At the the study of adsorption in HSE06+D4 (starting from r²SCAN's structures) level, Au$_{2}$Pt(0001) (P$\bar{3}$m1) shows an E$_{ads}$(H) from HSE06+D4 of -0.01 eV, a CO adsorption energy (HSE06+D4) of -0.55 eV and a ΔΔE_ads(H − CO) with the D4-corrected HSE06 hybrid functional of 0.54 eV.
According to r2SCAN, GaNi$_{2}$Ho$_{6}$ (Immm) has a cell volume per atom of 23.8 Å³ per atom.
According to r2SCAN, B$_{13}$C$_{2}$(12$\bar{3}$2) (R$\bar{3}$m) has a surface energy γ of 2.95 J/m^2.
At the the study of adsorption in HSE06+D4 (starting from r²SCAN's structures) level, Ir$_{3}$Si(1 1 2) (Cmcm) shows an E$_{ads}$(H) from HSE06+D4 of -0.807 eV.
According to r²SCAN+rVV10, calcite CaCO3 (R-3c) has a cell volume per atom of 12.1 Å³ per atom. In the lab, it shows a volume of 12.27 Å³/atom (diffraction).
At the PBEsol ΔSCF, scaled to measurement level, BaGa2SiSe6 (P1) shows an estimated lowest 4f→5d absorption energy of Ce³⁺ of 3.53 eV.
At the HSE06 level, GdBiTe3 (R-3m) shows a calculated E$_{g}$^dir of 1.38 eV.
According to r2SCAN, Ni$_{4}$SrP$_{3}$ (P4/mmm) has a calculated VBM–CBM gap of 0.00 eV.
At the r2SCAN level, the beryllium interstitial in V$_{3}$B$_{2}$ (P4/mbm) (remark: with one B atom pushed out of its site) shows a partial atomic volume of a single added Be atom of 11.8 Å³.
At the r2SCAN level, CoCu$_{16}$La$_{7}$O$_{32}$(1 1 0) (P1) shows a surface energy γ of 1.26 J/m^2.
At the r2SCAN level, CdAg$_{2}$SiTe$_{4}$(0 3 2) (Pc) shows a surface energy γ of 0.25 J/m^2.
According to r2SCAN, the carbon interstitial in Ir$_{2}$Ge$_{5}$ (C2/c) has a partial atomic volume of a single added C atom of 13.9 Å³ and a total magnetic moment of the cell with one extra C atom relative to the pristine cell of 0.00 μ_B.